Simulation summary

1. MgCu2SiS4 (I-42m), (100) surface, 13.4 Å film: hybrid DFT (HSE06) calculated bandgap energy 2.28 eV [measured: bulk MgCu2SiS4 (Pmn21): band gap = 3.2 eV (powder, UV/Vis/NIR diffuse reflectance)]